compound & symmetry & system & theory & result & expt. \\
\hline
wurtzite CdS & P63mc & (11-20) surface, 8.4 Å film & PBE0@PBE & ionization energy 7.17 eV & CdS (P63mc): ionisation energy = 7.26 eV (photoemission) \\
orthorhombic GeS & Pnma & sheet, 3 layers & rev-vdW-DF2 & computed band gap 1.32 eV & GeS (Pnma): band gap = 1.6 eV (nanostructure, 60 layers, absorption edge) \\
SnNiAg2(100) surface & #129 & t_film = 4.2 Å & r2SCAN & work function 4.21 eV & - \\
AgSb2AlTe5 & #156 & Sn_Al center, substitution level 1/4 & r2SCAN & density of states within about 0.4 eV of the Fermi level 0.227 states/eV per atom & - \\
ScCu2AlO4 & P-3m1 & neutral O vacancy (next to 3 Al and 1 Cu), 32-atom cell, from the pure elements & MACE-MPA-0 (machine-learned potential) & defect formation energy 5.51 eV & - \\
HfMoCN & P3m1 & (11-20) surface, 5.9 Å film & LDA & density of states within about 0.2 eV of the Fermi level 0.601 states/eV per atom & - \\
Zr2S2TeSe & - & sheet & PBE & ionization energy 5.34 eV & - \\
L10 FeNi(101) surface & #123 & t_film = 12.3 Å & r2SCAN & density of states within about 0.2 eV of the Fermi level 0.721 states/eV per atom; spin polarisation near the Fermi level -59.63 %; largest spin moment on one atom 3.120 μB & - \\